Simulation summary

compound & symmetry & functional & remark & result & measured \\
\hline
rock salt RbBr & Fm-3m, #225 & r2SCAN & without LO-TO splitting & highest Γ-point phonon frequency 89 cm-1 & RbBr (Fm-3m): highest zone-centre phonon = 88 cm⁻¹ (film, far-infrared transmission) \\
YBi$_2$O$_4$Cl & P4/mmm, #123 & PBEsol & - & lattice parameter a 3.845 Å; unit cell dimension c 8.830 Å; crystal density 7.713 g cm⁻³; mean nearest-neighbour distance 2.381 Å & a = 3.85, c = 8.884 Å (synchrotron powder XRD) \\